DFT results

[LAK] Ti2Si (Fd-3m) (remark: doubtful: it includes the strain energy of another functional's geometry): formation enthalpy = -0.01 eV atom⁻¹
[PBEsol] Al2LaLuO6 (#164) (remark: doubtful: it includes the strain energy of another functional's geometry): formation enthalpy = -3.16 eV atom⁻¹
[PBE+D3(BJ)] AlGa3P2Sb2 (#24) (remark: doubtful: it includes the strain energy of another functional's geometry): formation enthalpy = -0.21 eV atom⁻¹
[PBEsol] Hf3N8Si3 (#6) (remark: doubtful): formation enthalpy = -1.22 eV atom⁻¹
[vdW-DF-C09] AlGaS3 (#12) (remark: doubtful: it includes the strain energy of another functional's geometry): formation enthalpy = -1.03 eV atom⁻¹
[r2SCAN] Cu2ZnSnO4 (P-3m1) (remark: doubtful: it includes the strain energy of another functional's geometry): formation enthalpy = -0.95 eV atom⁻¹
[PBE+D3(BJ)] AgBrIK (#160): formation enthalpy = -1.19 eV atom⁻¹
[r2SCAN+rVV10] Ge2SSe (#14): formation enthalpy = -0.27 eV atom⁻¹
[SevenNet-l3i5 (machine-learned potential)] Al2CdO4 (#63): formation enthalpy = -2.34 eV atom⁻¹ [measured: Al2CdO4 (Fd-3m): formation enthalpy = -1917 kJ/mol (298 K, Kubaschewski's thermochemical tables)]
[PBE] D019 AlTi3: formation enthalpy = -0.28 eV atom⁻¹ [measured: formation enthalpy = -23.5 kcal/mol (298 K)]
[MACE-MPA-0 (machine-learned potential)] cubic BaO3Ti (#221), started as Pmmm: formation enthalpy = -3.22 eV atom⁻¹ [measured: BaO3Ti (P4mm): formation enthalpy = -1659.8 kJ/mol (298 K)]
[r2SCAN] ZrVN2 (R-3m) (remark: doubtful: it includes the strain energy of another functional's geometry): formation enthalpy = -1.51 eV atom⁻¹
[PBEsol] α-MgNa2Pb: formation enthalpy = -0.17 eV atom⁻¹
[PBEsol] N4NbZr3 (#221): formation enthalpy = -1.77 eV atom⁻¹
[LDA] O6PbSr2Zr (#123): formation enthalpy = -2.83 eV atom⁻¹
[PBE] B2CoNb (#62): formation enthalpy = -0.61 eV atom⁻¹
[PBEsol] AlAsS4 (#65): formation enthalpy = -0.25 eV atom⁻¹
[r2SCAN] RbCdCl3 (P63mc): formation enthalpy = -1.72 eV atom⁻¹ [measured: RbCdCl3 (Pnma): formation enthalpy = -856.3 kJ/mol (by solution calorimetry)]
[PET-MAD-S 1.6 (machine-learned potential)] AlB2Sb3 (Cmcm) (remark: doubtful: it includes the strain energy of another functional's geometry): formation enthalpy = 0.73 eV atom⁻¹
[PBE] Cl2LiNa (#166): formation enthalpy = -1.82 eV atom⁻¹
[AM05] C2SiTi (#160): formation enthalpy = -0.06 eV atom⁻¹
[PBEsol] GaLiO2 (#123): formation enthalpy = -1.94 eV atom⁻¹
[MACE-MPA-0 (machine-learned potential)] C3Hf3NTi (#160): formation enthalpy = -1.21 eV atom⁻¹
[rev-vdW-DF2] In2SSe (#187): formation enthalpy = -0.54 eV atom⁻¹